Q: What does PBEsol give for NaKO (R3m, #160)?
A: The long-wavelength index of refraction (isotropic average) is 1.833.

Q: What does PBEsol give for Sr3PBr3 (Pm-3m, #221) (on the lattice of Ca3PBr3) (remark: doubtful: two programs disagree under PBEsol)?
A: The long-wavelength index of refraction (isotropic average) is 2.472.

Task: estimate the PBEsol result for BeZnTe2 (I-42d, #122).
Answer: long-wavelength index of refraction (isotropic average) 2.876 and ne − no -0.034

Task: estimate the PBEsol result for Ba2SrO3 (Immm, #71).
Answer: long-wavelength index of refraction (isotropic average) 2.046

Task: estimate the PBEsol result for AlGeO3 (P-31m, #162).
Answer: long-wavelength index of refraction (isotropic average) 1.886 and ne − no 0.101

In experiments on CdS0.75Se0.25 (alloy, P63mc), the refractive index is 2.32 (film, transmission).
Q: What does SOGGA give for ordered CdS0.75Se0.25 (Pmm2, #25) (remark: doubtful)?
A: The long-wavelength index of refraction (isotropic average) is 2.641.

Q: What does PBEsol give for K4STe (R-3m)?
A: The long-wavelength index of refraction (isotropic average) is 1.844.

Q: What does AM05 give for Ga3SnCN3 (Pm, #6) (remark: doubtful)?
A: The long-wavelength index of refraction (isotropic average) is 2.680.